rhombohedral magnesium mercury titanium oxide (Mg<sub>8</sub>Hg<sub>4</sub>Ti<sub>8</sub>O<sub>11</sub>) in R-3m, No. 166 by r2SCAN -> volume per atom 12.4 A^3/atom
monoclinic barium iron tantalum oxide (Ba<sub>3</sub>Fe<sub>2</sub>Ta<sub>6</sub>O<sub>21</sub>) in C2/c, No. 15 by a search for hops corrected in HSE06 (with a learned potential, which alone relaxed some or all structures) -> HSE06 3D percolation barrier for interstitial H migration 0.90 eV
hexagonal LaOsSiH<sub>2</sub>(10-12) in P6<sub>3</sub>/mmc, No. 194 by PBEsol -> WF 3.84 eV
tetragonal AgIn<sub>3</sub>As<sub>2</sub>Te<sub>2</sub> in P-4m2, No. 115 by r²SCAN+rVV10 -> calculated band gap 0.00 eV
trigonal NiRu<sub>2</sub>Al<sub>3</sub> intermetallic in P-3m1, No. 164 by r2SCAN -> G 124 GPa, Young's modulus 311 GPa
cubic TaNiGa intermetallic in F-43m, No. 216 by r2SCAN -> incompressibility 183 GPa
trigonal strontium calcium oxide (Sr<sub>4</sub>CaO<sub>5</sub>) in P3m1, No. 156 by r2SCAN -> theoretical density 4.47 g cm⁻³, crystal binding energy relative to isolated atoms 5.26 eV/atom
hexagonal hafnium tungsten sulfide (Hf<sub>9</sub>W<sub>4</sub>S) in P6<sub>3</sub>/mmc, No. 194 by r2SCAN -> G 47 GPa, Young's modulus 126 GPa
Mg2AsBr in I-42d, No. 122 by HSE06 -> calculated band gap 2.26 eV
hexagonal niobium nitride (Nb<sub>4</sub>N<sub>5</sub>) in P6<sub>3</sub>/mmc, No. 194, spin-restricted by r2SCAN -> volume per atom 10.6 A^3/atom; vs experiment: Nb4N5 (I4/m): volume 11.28 Å³/atom (diffraction)
Ta2CS2 in P-3c1 by HSE06 -> calculated band gap 0.00 eV
trigonal strontium magnesium beryllium arsenide (SrMgBe<sub>4</sub>As<sub>4</sub>) in P-3m1, No. 164 by r2SCAN -> formation energy -0.57 eV/atom
tetragonal K<sub>2</sub>BaGa<sub>4</sub>Si<sub>8</sub>Te<sub>24</sub> in P422, No. 89 by r²SCAN+rVV10 -> mean surface energy of the equilibrium morphology 0.27 J m⁻², Wulff area fraction of the main facet family 37 %, flatness of the crystal's equilibrium form 1, elongation of the Wulff shape 2.57, sphericity of the Wulff shape 0.84, nanoparticle formation energy (size 5 nm) -0.281 eV/atom
Ag3SbO4 in P41, no spin by r2SCAN -> formation energy -0.77 eV/atom
orthorhombic Ca<sub>3</sub>O(CO<sub>4</sub>) in Pnma, No. 62 by HSE06 -> calculated direct band gap 6.66 eV
monoclinic Sn(PO<sub>4</sub>)F in C2/c, No. 15 by r2SCAN -> STH binding energy 0.70 eV, energy of the self-trapped hole level above the valence band maximum 2.10 eV, O-centered hole polaron level depth 2.10 eV
Rb2Hf2O5 in C2/m by derived from HSE06, and from the study of self-trapping (r²SCAN, with the carrier's self-interaction removed), with any spin-orbit correction -> calculated conduction band minimum relative to the small hole polaron level, with any spin-orbit correction to E<sub>g</sub> 3.25 eV
monoclinic barium tungsten oxide (Ba<sub>3</sub>WO<sub>6</sub>) in Cc, No. 9 by r2SCAN -> net magnetic moment μ 0.00 Bohr magnetons per atom
hexagonal iron aluminum antimonide (Fe<sub>6</sub>AlSb<sub>3</sub>) in P6<sub>3</sub>/m, No. 176 by r2SCAN -> volume per atom 17.1 A^3/atom
monoclinic Co<sub>4</sub>GaGeAs<sub>2</sub> in Pm, No. 6 by r²SCAN+rVV10 -> G 96 GPa, Young's modulus 239 GPa
Sr2PtO4 in Pbam, (121) surface by r2SCAN (remark: may be polar) -> surface energy σ 1.26 J m⁻²
CoGaAl2O6 in R3 by HSE06 -> calculated band gap 4.66 eV
monoclinic Bi(HSeO<sub>3</sub>)(SeO<sub>3</sub>) in Cc, No. 9 by DD-RSH-CAM with spin-orbit coupling -> calculated band gap 5.38 eV
orthorhombic Ti<sub>2</sub>BC in Cmcm, No. 63, compare: mixture by BEEF-vdW -> formation energy calculated with the BEEF-vdW functional -0.835 eV/atom, BEEF-vdW ensemble standard deviation of the formation energy 0.114 eV/atom, spread in the energy relative to the mixture of competing phases 14 meV/atom, fraction of the ensemble in which it is lower in energy than the mixture of competing phases 0.00 %
tetragonal CrO(PO<sub>4</sub>) in P4/n, No. 85 by SCAN -> formation energy -2.14 eV/atom
monoclinic GaGe<sub>2</sub>Si<sub>15</sub>Te<sub>2</sub>(001) in C2/m, No. 12 by r²SCAN+D4 -> surface energy σ 0.12 J m⁻²
triclinic chromium tantalum molybdenum oxide (CrTa<sub>16</sub>Mo<sub>7</sub>O<sub>48</sub>) in P-1, No. 2 by r²SCAN+U -> G 90 GPa, Young's modulus 231 GPa
triclinic KLa<sub>8</sub>AlTi<sub>3</sub>Ta<sub>8</sub>O<sub>40</sub> in P-1, No. 2 by r2SCAN -> net magnetic moment μ 0.00 Bohr magnetons per atom
triclinic nickel vanadium tungsten oxide (Ni<sub>4</sub>VW<sub>3</sub>O<sub>16</sub>) in P1, No. 1 by r2SCAN (remark: the magnetic order is undecided) -> max. atomic moment 1.58 μ_B, saturation magnetic polarisation J<sub>s</sub> 0.33 T, absolute DOS spin polarization at E<sub>F</sub> 70 %, magnetic energy difference ΔE = E<sub>other</sub> − E<sub>FM</sub> (lowest-energy other order) 1.8 meV per magnetic atom
hexagonal hafnium tin nitride (Hf<sub>3</sub>SnN<sub>2</sub>) in P6<sub>3</sub>/mmc, No. 194 by r2SCAN -> net magnetic moment μ 0.00 Bohr magnetons per atom
trigonal CaMgInSiSb in P3m1, No. 156 by r²SCANh -> calculated band gap 0.63 eV
Ga3Al5O12 in C2/m by HSE06 -> calculated band gap 4.62 eV